Simulation summary

Bi₂GaAu (P4/mmm) by MACE-MPA-0 (machine-learned potential) → bulk modulus 60 GPa
HYO₂ (Pmn2₁) by PET-OMAD-S (machine-learned potential) → bulk modulus 112 GPa
Pb₂Cu₄Zr₃ (P-62m) by SevenNet-0 (machine-learned potential) → bulk modulus 92 GPa
simple cubic Ge by PBE+rVV10L → bulk modulus 72 GPa [experimental value: Ge (Fd-3m): bulk modulus = 77.2 GPa (isothermal)]
V2MnCoBi2 (R3m) by r2SCAN → bulk modulus 146 GPa
Pt₃Co₃FeMn (P4mm) by PET-OMat-S (machine-learned potential) → bulk modulus 163 GPa
AlAgRhRu (F-43m) by SevenNet-0 (machine-learned potential) → bulk modulus 165 GPa
HgMg₃O₄ (P2/m) by SevenNet-0 (machine-learned potential) → bulk modulus 146 GPa
FeCo2Pt (P2/m) by SevenNet-l3i5 (machine-learned potential) → bulk modulus 218 GPa
PdSi (P2₁3) by PBE → bulk modulus 148 GPa
Pb2SSe (R-3m) by PBE → bulk modulus 50 GPa
InSb₂Ga₃N₆ (P31m) by PET-OMat-S (machine-learned potential) → bulk modulus 102 GPa
Al₂NP (R3m) by PBEsol → bulk modulus 99 GPa
SnBi₂ZnO₆ (R3) by PBEsol → bulk modulus 103 GPa
AlP (Pa-3), on the lattice of AlAs by MACE-MPA-0 (machine-learned potential) → bulk modulus 50 GPa [experimental value: unstrained AlP (F-43m): bulk modulus = 95 GPa]
cubic GeTe by LDA → bulk modulus 58 GPa [experimental value: GeTe (rhombohedral, R3m): bulk modulus = 38.7 GPa (ceramic, 300 K, derived from ultrasonic sound velocities)]
Sc₂CuInO₄ (P-6m2) by MACE-MPA-0 (machine-learned potential) → bulk modulus 132 GPa
Au₃CsO₂ (P-3m1) by PBE → bulk modulus 9 GPa
KLiHfN2 (P-4m2) by PET-OMat-S (machine-learned potential) → bulk modulus 59 GPa
Ga₄Pt (Ccce) by PET-MAD-S 1.6 (machine-learned potential) (remark: doubtful: it relaxed to a cell whose proportions differ from the given one's by over 8%) → bulk modulus 84 GPa
AgH₂AlCO₅ (Imma) by MACE-MPA-0 (machine-learned potential) → bulk modulus 56 GPa
PtCoBaAs₂ (I-4m2) by MACE-MPA-0 (machine-learned potential) (remark: not the ground state) → bulk modulus 54 GPa
Ca₂BaSb₂ (Cmc2₁) by MACE-MPA-0 (machine-learned potential) → bulk modulus 31 GPa
NbIrS (Pmn2₁) by PET-MAD-S 1.6+D3(BJ) (machine-learned potential) → bulk modulus 157 GPa